DFT results

DFT-r2SCAN run on elpasolite Rb2NaAlF6 (remark: doubtful) finished: hole mass (harmonic mean over directions) = 4.481 m_e
PBE0 run on CsCl-type CsBr (#221) finished: calculated smallest direct gap = 6.590 eV; vs experiment: band gap 7.3 eV
EAM (force field) run on CoAg2Cu5 (P3m1) finished: lowest optical phonon at the zone centre (negative if imaginary) = 29.09 cm⁻¹
MACE-MPA-0 (machine-learned potential) run on CrMnTe2 (Imm2) finished: shear modulus (Hill average) = 22.16 GPa, Young's modulus (Hill average) = 57.55 GPa, Poisson's ratio (Hill average) = 0.298, longitudinal speed of sound in a polycrystal = 3.464 km/s, transverse speed of sound in a polycrystal = 1.857 km/s, elastic Debye temperature = 215.9 K
PET-OMAD-S (machine-learned potential) run on 2H-CuGaO2 (#194), (0001) plane strained biaxially by -1.5%, remaining dimensions unchanged finished: lowest optical phonon at the zone centre (negative if imaginary) = 44.71 cm⁻¹
DFT-r2SCAN run on ordered W0.5Mo0.5Te2, atomically thin sheet finished: calculated smallest direct gap = 1.249 eV
PET-OMat-S (machine-learned potential) run on Fe3Al3Te4O4 (#160) finished: volume = 20.1 Å³/atom
PET-OMat-S (machine-learned potential) run on Ni3Zn3Ge2 (Pm) (remark: without LO-TO splitting) finished: top optical phonon = 230 cm-1
r²SCAN+rVV10 run on ordered SnS0.25Se0.75 (#9) (remark: doubtful: the k-mesh, or the interpolation on it, may be too coarse) finished: energy of formation = -0.49 eV/atom
MACE-MPA-0 (machine-learned potential) run on Co2PdSi6 (#71) finished: bulk modulus = 164 GPa
WC run on Sb2SeTe2, sheet, +0.75% uniaxial strain along a shortest lattice vector (remark: doubtful) finished: electron affinity = 4.11 eV
DFT-PBEsol run on Hf3Zr3N4O6 (Cm) finished: mean electron mass = 0.99 m_e
GFN1-xTB (tight binding) run on SnGeSi6 (P1) finished: volume = 23.3 Å³/atom
DFT-PBE run on anti-NiAs-type NbN, pressure: 10 GPa finished: volume = 10.4 Å³/atom; vs experiment: NbN (P63/mmc) at ambient pressure: volume 10.55 Å³/atom (diffraction)
DFT-PBE run on FeNiF4 (#65) finished: density of states within about 0.2 eV of the Fermi level = 0.606 states/eV per atom, spin polarisation near the Fermi level = -100 %, largest spin moment on one atom = 3.676 μB
DFT-PBEsol run on perovskite KMgF3 (Pm-3m), +3% uniaxial strain along [110], other dimensions held finished: mean distance to the nearest neighbour = 2.169 Å, shortest distance from K to its first shell of neighbours = 2.818 Å, longest distance from K to its first shell of neighbours = 2.902 Å
LAK run on ordered BaHf0.5Zr0.5O3 (#123) finished: energy of formation = -3.72 eV/atom
DFT-PBEsol run on Hf3TiO8 (P-4m2), on the lattice of Hf3ZrO8 finished: calculated smallest direct gap = 2.273 eV
rev-vdW-DF2 run on ScZnTlC2 (#115) finished: volume = 16.9 Å³/atom
DFT-HSE06 run on SnPt3Se8, atomically thin sheet finished: calculated band gap = 1.84 eV
DFT-PBE run on Föppl-structure LiO, ε = +1% along [11-20], all other strain components zero finished: calculated smallest direct gap = 2.256 eV; vs experiment: unstrained LiO (P63/mmc): optical gap 3.0 eV (powder, 295 K, UV/Vis diffuse reflectance)
PET-OMAD-S (machine-learned potential) run on Ge3Si (C2/m) (remark: without LO-TO splitting) finished: top optical phonon = 446 cm-1
DFT-PBE run on ordered Zr0.25Hf0.75O2 (#10), lattice parameters set to ZrTi3O8 values (remark: doubtful) finished: mean electron mass = 0.80 m_e
DFT (LDA) run on AgGaSeTe (#8), -2.4% uniaxial strain parallel to [001] finished: volume = 21.7 Å³/atom